| formula | symmetry | method | average volume per atom [A^3/atom] | observed |
|---|---|---|---|---|
| TlCl | Pm-3m | DFT (PBEsol) | 26.8 | volume = 29.68 Å³/atom (diffraction) |